Simulation summary

With LDA (VWN), we obtain for cubic double perovskite ReCrSr2O6 (+2.4% biaxial strain parallel to (110)) (remark: doubtful) a density of electronic states g(E) within roughly 0.2 eV on either side of the Fermi level of 0.552 states/eV per atom.
With SevenNet-0 (machine-learned potential), we obtain for cubic HfO2 (under 4 GPa) a V/N of 11 Å³/atom. Experiment gives HfO2 (Fm-3m) at ambient pressure a volume of 11.15 Å³/atom (diffraction).